1. Au₂ZnSiTe₄ (I4̄): r²SCAN (remark: without LO-TO splitting) highest zone-center phonon 325 cm⁻¹
2. ZrTaNb₂Ge₂ (P4mm): GGA-PBEsol (remark: without LO-TO splitting) highest zone-center phonon 312 cm⁻¹
3. LuHTeSe (Pm): PET-MAD-S 1.6+D3(BJ) (machine-learned potential) (remark: without LO-TO splitting) highest zone-center phonon 2374 cm⁻¹
4. CaLa₂ZrO₆ (R3̄): GGA-PBEsol (remark: without LO-TO splitting) highest zone-center phonon 663 cm⁻¹
5. CdAgPt₂In₂ (P4̄m2): r²SCAN (remark: without LO-TO splitting) highest zone-center phonon 163 cm⁻¹
6. 2H-SiC, -1.6% uniaxial strain parallel to [11̄00]: GGA-PBEsol (remark: without LO-TO splitting) highest zone-center phonon 834 cm⁻¹; vs expt.: unstrained SiC (3-layer polytype, F-43m): highest zone-centre phonon = 795 cm⁻¹ (Raman)
7. SrNiRuGe2 (I-4m2), +3% biaxial strain in the (001) plane: HSE (remark: without LO-TO splitting) highest zone-center phonon 261 cm⁻¹
8. GeSbTe₃ (R3̄): r2SCAN+D3(BJ) (remark: without LO-TO splitting) highest zone-center phonon 294 cm⁻¹
9. Ca₂MgTe₂S (Immm): BEEF-vdW (remark: without LO-TO splitting) highest zone-center phonon 238 cm⁻¹
10. In₂GaBP₄ (Pmm2): r²SCAN (remark: without LO-TO splitting) highest zone-center phonon 609 cm⁻¹
11. MgYPdCu (F-43m): r²SCAN (remark: without LO-TO splitting) highest zone-center phonon 234 cm⁻¹
12. Cs₂RbZn₃H₉ (R3̄m): r²SCAN (remark: without LO-TO splitting) highest zone-center phonon 1300 cm⁻¹